Calculations on Fe2HfO6Sr in R3, rhombohedral with r2SCAN meta-GGA yield a computed max. energy gap near EF of 1.776 eV and a computed occupied-unoccupied gap of 1.776 eV.

With HSE06@PBE, we obtain for C_Sn in Si5Sn in Cm, monoclinic (1/5 substitution) a computed max. energy gap near EF of 0.911 eV and a computed occupied-unoccupied gap of 0.911 eV.

With HSEsol, we obtain for neutral Ti_Zr (4-fold site) in ordered Zr0.75Ti0.25O2 in I-42m, tetragonal (24-site supercell) a computed max. energy gap near EF of 4.681 eV and a computed occupied-unoccupied gap of 4.681 eV.

With LAK, we obtain for Cd substituting for In in InGaAlN3 in Imm2 (1 in 5) a computed max. energy gap near EF of 1.682 eV and a computed occupied-unoccupied gap of 0.000 eV.

Calculations on C_N (site 8 of 8) in GeN4SiSn in Pm, monoclinic (x_C = 12.5%) with DFT (PBEsol) yield a computed max. energy gap near EF of 0.482 eV and a computed occupied-unoccupied gap of 0.476 eV.

Calculations on a nanosheet of tungsten ditelluride (WTe2) with HSE06 hybrid DFT yield a computed max. energy gap near EF of 1.739 eV and a computed occupied-unoccupied gap of 1.739 eV.

Calculations on BaTiO3 in Cmm2 (under +2.4% of biaxial strain in the (110) plane) with HSE03 yield a computed max. energy gap near EF of 2.991 eV and a computed occupied-unoccupied gap of 2.991 eV. In experiments on unstrained BaTiO3 (P4mm), the band gap is 3.4 eV (bulk).

Calculations on neutral Ge_Hf in GeHf2O8Zr in P2/m, monoclinic (24-site supercell) with r2SCAN meta-GGA yield a computed max. energy gap near EF of 2.797 eV and a computed occupied-unoccupied gap of 2.797 eV.

Calculations on neutral V_N (next to 1 Al, 1 Ga and 2 Sc) in Al2GaN4Sc in Pm, monoclinic (+3% biaxial strain in the (010) plane ({11-20} of the parent hexagonal lattice), 32-atom supercell) with HSE06+D3(BJ)-ATM yield a computed max. energy gap near EF of 1.399 eV, a computed occupied-unoccupied gap of 1.091 eV, a net μ_spin per cell of 1 μB and a largest local magnetic moment (spin contribution) of 0.081 μB.

Calculations on neutral V_Sn in α-PbO2-type tin dioxide (48-site supercell) with DFT (PBEsol) yield a computed max. energy gap near EF of 0.927 eV and a computed occupied-unoccupied gap of 0.000 eV. As measured, SnO2 (Pbcn) has a band gap of 3.74 eV (film, optical transmission).

Calculations on SnSi3C4 in R3m with HSE06@PBE yield a computed max. energy gap near EF of 1.401 eV and a computed occupied-unoccupied gap of 1.401 eV.

Calculations on rhombohedral SbI3 in R-3 with rev-vdW-DF2 yield a computed max. energy gap near EF of 1.958 eV and a computed occupied-unoccupied gap of 1.958 eV. As measured, it has a band gap of 2.2 eV.

Calculations on neutral V_Te (site 4 of 5) in HgMg2Te5Zn2 in Cm, monoclinic (30-site supercell) with HSE06@PBE yield a computed max. energy gap near EF of 1.460 eV and a computed occupied-unoccupied gap of 1.460 eV.

Calculations on Ag_Mg in B2MgO6Ti in R-3, rhombohedral (1/4 substitution) with DFT (PBE) yield a computed max. energy gap near EF of 1.834 eV and a computed occupied-unoccupied gap of 0.000 eV.

With revPBE, we obtain for a neutral Ta vacancy in Ba2AlTaO6 in P4/mmm (40-atom cell) a computed max. energy gap near EF of 2.737 eV and a computed occupied-unoccupied gap of 0.000 eV.

With DFT (PBE), we obtain for neutral Si_i in beta-silicon nitride in P63/m, hexagonal (28-site supercell) a computed max. energy gap near EF of 1.830 eV and a computed occupied-unoccupied gap of 1.000 eV. In the lab, undoped Si3N4 (amorphous) shows a band gap of 5.0 eV (stoichiometric).

Calculations on 2H-SnS2 in P-3m1 with PBE+D3 yield a computed max. energy gap near EF of 1.340 eV and a computed occupied-unoccupied gap of 1.340 eV. In the lab, it shows a band gap of 2.28 eV (single crystal, p-type, halogen-free vapor transport, 5% excess sulfur).

With LAK, we obtain for Ga_Ge in ordered Ge0.5Si0.5O2 in P-421m, tetragonal (1/4 substitution) a computed max. energy gap near EF of 4.240 eV and a computed occupied-unoccupied gap of 0.000 eV.

With PBE0, we obtain for Cu7InO4 in C2/m, monoclinic a computed max. energy gap near EF of 1.836 eV and a computed occupied-unoccupied gap of 1.836 eV.

Calculations on Bi_As (site 2 of 3) in ordered AlP0.5As0.5 in Pm, monoclinic (1/12 substitution) with WC yield a computed max. energy gap near EF of 0.978 eV and a computed occupied-unoccupied gap of 0.978 eV.

With r2SCAN meta-GGA, we obtain for Ga_In in a sheet of BiInSe3 (-0.8% in-plane biaxial strain, 1 in 7 substituted) a computed max. energy gap near EF of 1.438 eV and a computed occupied-unoccupied gap of 1.438 eV.

Calculations on Ag8SnSe6 in Pmn21 with PBE0 yield a computed max. energy gap near EF of 1.328 eV and a computed occupied-unoccupied gap of 1.328 eV. In experiments on it, the optical gap is 0.83 eV (β', 295 K, absorption edge).

Calculations on Cl_Se (site 2 of 3) in ordered WS0.5Se1.5 in P3m1, trigonal (1/12 substitution) with DFT-LDA yield a computed max. energy gap near EF of 0.412 eV and a computed occupied-unoccupied gap of 0.000 eV.

Calculations on SSeSn in Imma, orthorhombic with PBE+D3(BJ) yield a computed max. energy gap near EF of 0.298 eV and a computed occupied-unoccupied gap of 0.298 eV. When SSeSn (alloy, P-3m1) is measured, the band gap is 1.59 eV (nanostructure, diffuse reflectance).